- rucklidgeite (PbBi2Te4) (R-3m): r2SCAN+rVV10 (remark: doubtful) unit cell dimension c 42.70 Å; vs expt.: a = 4.439, c = 41.733 Å (powder X-ray diffraction)
- Ba2LaTaO6 (R-3, #148), ε_biax = -2.4% in the (10-10) plane: DFT-HSE06 unit cell dimension c 14.44 Å, ρ 7.305 g/cm³, average nearest-neighbor distance ⟨dNN⟩ 2.168 Å, shortest Ba–neighbor distance in the first coordination shell 2.694 Å, distance from Ba to its farthest first-shell neighbor 2.752 Å, εzz (z normal to the (10-10) plane) 2.330 %
- BaCaBiF (P4/nmm, #129): DFT-r2SCAN (remark: doubtful) unit cell dimension c 9.823 Å
- RbCrS2 (R3m, #160), ε_biax = -2% in the (10-10) plane: DFT-HSE06 unit cell dimension c 21.87 Å, ρ 3.983 g/cm³, average nearest-neighbor distance ⟨dNN⟩ 2.619 Å, shortest S–neighbor distance in the first coordination shell 2.434 Å, distance from S to its farthest first-shell neighbor 2.467 Å, εzz (z normal to the (10-10) plane) 1.187 %
- NaCdPO4 (I-4), -3% biaxial strain in the (100) plane: DFT-r2SCAN unit cell dimension c 7.396 Å, ρ 3.662 g/cm³, average nearest-neighbor distance ⟨dNN⟩ 1.731 Å, shortest Na–neighbor distance in the first coordination shell 2.242 Å, distance from Na to its farthest first-shell neighbor 2.270 Å, εzz (z normal to the (100) plane) 2.968 %
- Hf4SnPbAs6 (I-42m, #121), ε_biax = +1.6% in the (100) plane: DFT-PBEsol unit cell dimension c 16.63 Å, ρ 10.06 g/cm³, average nearest-neighbor distance ⟨dNN⟩ 2.762 Å, shortest Sn–neighbor distance in the first coordination shell 2.689 Å, distance from Sn to its farthest first-shell neighbor 3.026 Å, εzz (z normal to the (100) plane) -0.547 %
- MgAuCu2 (I4/mmm, #139): DFT-r2SCAN (remark: doubtful: two programs disagree under PBEsol) unit cell dimension c 7.726 Å
- MgGeN2 (R-3m, #166), ε_biax = -1.5% in the (10-10) plane: DFT-r2SCAN unit cell dimension c 14.64 Å, ρ 5.651 g/cm³, average nearest-neighbor distance ⟨dNN⟩ 2.049 Å, shortest Ge–neighbor distance in the first coordination shell 2.012 Å, distance from Ge to its farthest first-shell neighbor 2.054 Å, εzz (z normal to the (10-10) plane) 0.644 %; vs expt.: unstrained MgGeN2 (Pna21): density 4.41 g/cm³ (X-ray density, X-ray powder diffraction)
- ZnN2F2 (C2/m, #12), at 2 gigapascals: rVV10 (remark: doubtful) unit cell dimension c 7.417 Å
- Mg2Cd3Te5 (I-4m2, #119), +0.8% axial strain in the [100] direction: DFT-r2SCAN unit cell dimension c 32.27 Å, ρ 4.893 g/cm³, average nearest-neighbor distance ⟨dNN⟩ 2.816 Å, shortest Cd–neighbor distance in the first coordination shell 2.838 Å, distance from Cd to its farthest first-shell neighbor 2.846 Å, mean transverse normal strain -0.274 %
- Sn3Pb2Si3 (P3m1, #156), ε_biax = +1% in the (10-10) plane: DFT-r2SCAN unit cell dimension c 14.66 Å, ρ 5.727 g/cm³, average nearest-neighbor distance ⟨dNN⟩ 2.651 Å, shortest Sn–neighbor distance in the first coordination shell 2.618 Å, distance from Sn to its farthest first-shell neighbor 2.958 Å, εzz (z normal to the (10-10) plane) -0.513 %
- W2O2Cl3F3 (Pm, #6): r2SCAN+rVV10 (remark: doubtful: two programs disagree under rVV10) unit cell dimension c 7.127 Å